DFT results

With PBEsol, we obtain for rhombohedral Mg<sub>3</sub>Zr<sub>2</sub> (R-3m) ((0001) in-plane biaxial strain of +2%) a volume of 23.3 Å³ per atom.
With HSE06, we obtain for Mg3La (I4/mmm) a volume of 27.4 Å³ per atom. Measurements on Mg3La (Fm-3m) find a volume of 26.29 Å³/atom (diffraction).